DFT results

| formula | symmetry | system | theory | remark | result | measured |
|---|---|---|---|---|---|---|
| K2HgSnS2Te2 | Fmm2 | - | DFT (PBEsol) | - | mean atomic volume 36.5 Å³ per atom | - |
| dimorphite (As4S3) | Pnma | -1% isotropic strain within the (001) plane | rev-vdW-DF2 | - | average electron effective mass 0.79 m_e | - |
| RuNiPt6 | I4/mmm | - | DFT (r2SCAN) | - | E_f 0.00 eV atom⁻¹ | - |
| Sr2RhZn | Amm2 | - | DFT (PBEsol) | - | mean atomic volume 27.2 Å³ per atom | - |
| Sc4PbTe3 | Pm-3m | - | DFT (r2SCAN) | - | B_0 67 GPa | - |
| FeIrPt6 | I4/mmm | +1% isotropic strain within the (001) plane | DFT (r2SCAN) | - | electronic DOS in a window of about ±0.2 eV centered on the Fermi energy 0.747 states/eV per atom; electron spin polarization in an energy window around E_F 11.31 %; max. atomic spin moment m_s 3.511 μB; energy relative to the unstrained structure 3.474 meV atom⁻¹; avg. in-plane stress (+ = tension) 3.560 GPa | - |
| LaZnAl2Si | I4mm | - | PET-OMAD-S (machine-learned potential) | - | elastic tensor component C44 34.80 GPa; Poisson's ratio ν_H in the Hill approximation 0.322; longitudinal wave velocity of the polycrystalline aggregate 4.944 km s⁻¹; v_t (polycrystal) 2.536 km s⁻¹; θ_D from the mean sound velocity 318.4 K | - |
| Hf2LiNi3Al2 | P3m1 | - | DFT (PBEsol) | - | E_f -0.47 eV atom⁻¹ | - |
| C30H12O4 | P-1 | - | HSE06+D3 | - | calculated energy gap 2.15 eV | C30H12O4 (P-1): optical gap 2.2 eV (film, UV-vis absorption onset) |
| BaMg2Pd | Cmcm | - | PET-OMat-S (machine-learned potential) | - | B_0 33 GPa | - |
| NaZrPO5 | C2/c | +3.6% isotropic strain within the (001) plane | mBJ | - | threshold energy for strong absorption (10 per micrometer) 5.404 eV; reflectance (589 nm) 6.452 %; index of refraction at 589 nm 1.681; Im(ñ) at 589 nm 0.000; index of refraction at 193 nm 1.649 | - |
| K2Hf2O5 | C2/m | - | DFT (r2SCAN) | - | threshold energy for strong absorption (10 per micrometer) 5.902 eV; reflectance (589 nm) 8.010 %; index of refraction at 589 nm 1.790; Im(ñ) at 589 nm 0.000; index of refraction at 193 nm 2.428 | - |
| BiHBrI | P3m1 | - | r2SCAN+D3(BJ) | - | mean atomic volume 25.9 Å³ per atom | - |
| inverse Heusler Fe2CoGe | - | - | rMS-RPBEl | - | total magnetic moment per atom 1.26 μB/atom | saturation moment per atom 1.35 μB (polycrystal, 5 K, SQUID magnetometry at 5 T) |
| GaAl2B2Sb5 | R3m | - | PET-MAD-S 1.6 (machine-learned potential) | - | B_0 63 GPa | - |
| ZrTiCo2 | Fm-3m | - | DFT (PBEsol) | - | electronic DOS in a window of about ±0.2 eV centered on the Fermi energy 1.233 states/eV per atom; average band velocity magnitude at E_F 3.021 10⁵ m/s; electron spin polarization in an energy window around E_F -4.16 %; Hill-averaged shear modulus G_H 34.00 GPa; isotropic Young's modulus in the Voigt–Reuss–Hill (VRH) scheme 94.82 GPa; elastic tensor component C11 190.6 GPa | - |
| Ru2CoNiAl4 | P4mm | - | hybrid DFT (HSE06) | - | electronic DOS in a window of about ±0.2 eV centered on the Fermi energy 0.267 states/eV per atom; Hill-averaged shear modulus G_H 125.2 GPa; isotropic Young's modulus in the Voigt–Reuss–Hill (VRH) scheme 310.2 GPa; elastic tensor component C11 353.9 GPa; elastic tensor component C12 108.6 GPa; elastic tensor component C13 121.8 GPa | - |
| alpha-N | Pa-3 | pressurized to 0.5 GPa | mTASK | doubtful: the result may owe much to the strain of another method's geometry | calculated energy gap 9.67 eV | N2 (Pa-3): optical gap 8.5 eV (film, 6 K, VUV absorption) |
| Mg5Y | Cmmm | - | DFT (PBEsol) | - | electronic DOS in a window of about ±0.2 eV centered on the Fermi energy 0.617 states/eV per atom | - |
| RhPd3 | Pmmn | - | DFT (PBEsol) | - | mean atomic volume 14.4 Å³ per atom | - |
| laitakarite (Bi4Se3) | - | +2% equibiaxial strain in (10-10), other strain components zero | rVV10 | - | calculated energy gap 0.00 eV | - |
| Sc2Ni9Ga | P4/mmm | -1.2% isotropic strain within the (001) plane | DFT (PBEsol) | - | calculated energy gap 0.00 eV | - |
| In2S3 | R-3m | - | rev-vdW-DF2 | - | calculated E_g (direct) 0.871 eV | In2S3 (β, tetragonal, spinel type, I41/amd): smallest direct gap 2.03 eV |
| Na2Zn7Al | P-4m2 | - | DFT (PBEsol) | - | mean atomic volume 18.0 Å³ per atom | - |